Formula	Space group	experimental value	Method	Remark	Elastic stiffness constant C33 [GPa]	Elastic stiffness constant C44 [GPa]	Elastic stiffness constant C66 [GPa]
2H-molybdenum diselenide	-	C33 54.9 GPa (femtosecond pump-probe), C44 18.8 GPa (single crystal, micro-Brillouin light scattering), C66 71 GPa (single crystal, micro-Brillouin light scattering)	HSEsol	-	22.6	11.8	77.3
MnSiO3	P21/c	-	PBE+D3	D3 may have made this false	233	52.5	39.8
cubic europium (Eu)	Im-3m	-	AM05	-	20.2	19.8	19.8
cubic lead fluoride (PbF2)	Fm-3m	C44 24.54 GPa (cubic, single crystal, 300 K)	HSE06+D3	-	113	23.5	23.5
magnesite (magnesium carbonate)	-	C33 153.7 GPa (Brillouin spectroscopy), C44 58.4 GPa (Brillouin scattering), C66 93 GPa (Brillouin scattering)	SCAN	-	167	61.1	99.7
rock-salt silver chloride	Fm-3m	C44 6.2 GPa (295 K)	revPBE	-	36.7	6.9	6.9
cubic vanadium (V)	Im-3m	C44 43.1 GPa (bcc, single crystal)	DFT (PBE)	-	269	23.3	23.3
spinel ZnCr2S4	Fd-3m	-	optB88-vdW	-	132	46.2	46.2
PrRu4P12	Im-3	-	optB86b-vdW	-	304	103	103
hexagonal cesium manganese bromide (CsMnBr3)	P6_3/mmc	C33 39.3 GPa (single crystal, 298 K, ultrasonic phase comparison), C44 2.9 GPa (single crystal, 298 K, ultrasonic phase comparison)	MS2	-	38.7	2.8	8.3
galaxite (manganese aluminate)	-	C44 124.9 GPa (single crystal, Brillouin scattering)	rVV10	-	253	90.9	90.9
B1 sodium fluoride	-	C44 28 GPa (single crystal, 298 K, adiabatic)	vdW-DF-cx	-	95.4	26.6	26.6
orthorhombic LaGaO3	Pnma	-	AM05	-	305	92.7	96.6
MgAgAs-type PdErSb	-	-	revPBE	-	134	46.8	46.8
chalcopyrite zinc silicon phosphide	I-42d	-	PBE0	-	146	75.5	72.7
rhombohedral antimony	-	C33 44.8 GPa (trigonal, single crystal, 298 K), C44 39.3 GPa (single crystal, 295 K), C66 34.2 GPa (single crystal, ultrasonic pulse echo)	DFT-LDA	-	58.7	45.5	41.9
rock-salt rubidium fluoride	Fm-3m	C44 9.1 GPa (rock salt, single crystal)	r2SCAN meta-GGA	-	64.4	9.6	9.6
beta-GaS	P63/mmc	C33 35.8 GPa (β, single crystal, Brillouin scattering), C44 9.96 GPa, C66 44.3 GPa (Brillouin scattering by Polian et al.)	BEEF-vdW	-	26.5	3.5	37.4
cadmoselite (cadmium selenide)	-	C33 84.51 GPa (single crystal, 298 K), C44 13.17 GPa (hexagonal), C66 14.4 GPa (wurtzite, single crystal)	PBE0	-	82.0	14.2	15.8
AlB2-type chromium diboride	-	C33 343.3 GPa (single crystal, 300 K, rectangular parallelepiped resonance), C44 143.1 GPa (single crystal, 300 K, rectangular parallelepiped resonance), C66 233.2 GPa (single crystal, 300 K, rectangular parallelepiped resonance)	r²SCAN0	-	403	170	280
tetragonal terbium tetraboride (TbB4)	P4/mbm	-	PBE0	-	463	114	139
LaRu4P12	Im-3	-	vdW-DF3-opt2	-	303	104	104
cubic gadolinium hexaboride (GdB6)	Pm-3m	C44 42 GPa (single crystal, 200 K, ultrasonic)	LAK	-	486	52.8	52.8
monoclinic neodymium phosphate (NdPO4)	P2_1/c	-	revPBE+D3	-	188	54.4	50.6
rhodium (Rh)	-	C44 184 GPa (fcc, 300 K)	rev-vdW-DF2	-	434	194	194
iridium (Ir)	-	C44 256 GPa (single crystal, 300 K)	BEEF-vdW	-	550	247	247
CoBr2	P-3m1	-	HSEsol	-	6.4	1.9	23.3
cubic yttrium hexaboride (YB6)	Pm-3m	-	B3LYP	-	465	32.4	32.4
rutile iron(II) fluoride	-	C33 184 GPa (1.5 K)	BEEF-vdW	-	140	31.9	66.0
chalcopyrite copper indium diselenide	I-42d	-	revPBE+D3	-	77.8	29.6	29.4
otavite (cadmium carbonate)	-	-	r²SCAN+rVV10	-	109	38.3	47.4
LiI	Fm-3m	C44 13.5 GPa (300 K)	vdW-DF-cx	-	43.5	15.2	15.2